Crystal & Symmetry & System & Method & Remark & Result & experimental value \\
\hline
terbium vanadate (TbVO$_4$) & I4$_1$/amd, No. 141 & - & BLYP & - & elastic tensor component C$_{33}$ 282 GPa; elastic tensor component C$_{44}$ 43.7 GPa; elastic tensor component C$_{66}$ 18.7 GPa & C66 = 13.1 GPa \\
Zn$_2$MoO$_4$(TeO$_3$) & P2$_1$, No. 4 & - & r2SCAN+rVV10 & - & cell parameter a 5.152 Å; length of lattice vector b 8.244 Å; lattice constant c 7.200 Å; lattice angle β 98.71 ° & - \\
Os & P63/mmc & - & r²SCAN & - & compressional wave velocity v$_p$ 5.98 km s⁻¹; Θ$_D$ 483 K & longitudinal speed of sound = 5750 m/s (polycrystal, 293 K), Debye temperature = 500 K (low-temperature value) \\
perovskite barium stannate & - & r2SCAN-optimized structure & HSE06 & - & theoretical VBM–CBM gap 2.49 eV & band gap = 3.1 eV (perovskite) \\
CsCl-type ScRh & - & - & optB86b-vdW & - & cell parameter a 3.202 Å & a = 3.204 Å (CsCl type) \\
BaSrTi2O6 & Fm-3m & - & vdW-DF3-opt2 & - & cell parameter a 7.900 Å & - \\
A15 Ti$_3$Ir & - & - & vdW-DF3-opt2 & - & magnetic moment 0.00 μB/atom & - \\
rock-salt europium telluride & Fm$\bar{3}$m, No. 225 & - & BEEF-vdW & the same as its TO mode, since it is a metal in this method & zone-center LO phonon frequency 97.9 1/cm & EuTe (phase not stated): zone-centre LO phonon = 145 cm⁻¹ (1.8 K, resonant Raman scattering) \\